DFT results

Q: What does DFT-PBEsol give for SnSi5 (I-4m2) (remark: without LO-TO splitting)?
A: The highest phonon wavenumber at q = 0 (without LO–TO splitting) is 477 cm-1.

Q: What does DFT-PBEsol give for Ta2MoN3 (P-6m2) (remark: without LO-TO splitting)?
A: The highest phonon wavenumber at q = 0 (without LO–TO splitting) is 601 cm-1.

Q: What does PET-OMAD-S (machine-learned potential) give for Sc2Al (P63/mmc) (remark: without LO-TO splitting)?
A: The highest phonon wavenumber at q = 0 (without LO–TO splitting) is 296 cm-1.

Q: What does DFT-PBEsol give for Hf2ZrC3 (I4/mmm) (remark: without LO-TO splitting)?
A: The highest phonon wavenumber at q = 0 (without LO–TO splitting) is 618 cm-1.

Task: estimate the PET-OMAD-S (machine-learned potential) result for Zn2HgSeTe2 (I-4m2) (remark: without LO-TO splitting).
Answer: highest phonon wavenumber at q = 0 (without LO–TO splitting) 191 cm-1

Q: What does DFT-PBEsol give for anti-CdCl2-type Cs2O (pressure: 4.5 GPa) (remark: without LO-TO splitting)?
A: The highest phonon wavenumber at q = 0 (without LO–TO splitting) is 314 cm-1.

Task: estimate the DFT-PBEsol result for zinc-blende Si0.5Ge0.5 (pressure: 1 GPa) (remark: without LO-TO splitting).
Answer: highest phonon wavenumber at q = 0 (without LO–TO splitting) 414 cm-1
As measured, Si0.5Ge0.5 (diamond-type random alloy, Fd-3m) has a highest zone-centre phonon of 490 cm⁻¹ (film, 300 K, Raman scattering).

Task: estimate the DFT-PBEsol result for wurtzite GaN (P63mc) (at 4 GPa) (remark: without LO-TO splitting).
Answer: highest phonon wavenumber at q = 0 (without LO–TO splitting) 695 cm-1
Experiment gives GaN (P63mc) at ambient pressure a highest zone-centre phonon of 692 cm⁻¹ (300 K, inelastic x-ray scattering).